Simulation summary

Formula	Space group	Case	Functional	Remark	Result	measured
Mn3Si	Pm-3n	-	DFT (PBEsol)	-	lowest q = 0 optical phonon frequency ν_opt (minus sign if imaginary) 171.8 1/cm	-
YAgO2	P6_3/mmc	pressurized to 12 GPa	DFT-LDA	-	V/N 14.3 A^3/atom	-
CdZn2S3	I-4m2	+2.25% biaxial strain in the (001) plane	DFT-LDA	-	V/N 20.8 A^3/atom	-
MnRu2Sn	R-3m	in the unit cell of MnRu2Ga	HSE06 hybrid DFT	-	magnetization M 0.00 μ_B/atom	-
MgAs2	I4122	-	DFT (PBEsol)	doubtful	ε_∞ (isotropic average) 12.05; orientationally averaged refractive index in the long-wavelength limit 3.472	-
NiB	Cmcm	-	SCAN	-	heat of formation -0.25 eV atom⁻¹	formation enthalpy -46 kJ/mol (quoted from thermochemical reference data)
Cu2HfSe3	P2_1/m	-	DFT (PBEsol)	doubtful: the gap is so narrow that the bands may be inverted	hole eff. mass (directional harmonic avg.) 0.319 m0	-
Cd2HgO3	R-3m	-	DFT (PBEsol)	-	average DOS within approximately ±0.2 eV of the Fermi level 0.141 states/eV per atom; Hill shear modulus 12.35 GPa; Hill-averaged Young's modulus 35.72 GPa; C11 131.5 GPa; C12 75.92 GPa; C13 94.13 GPa	-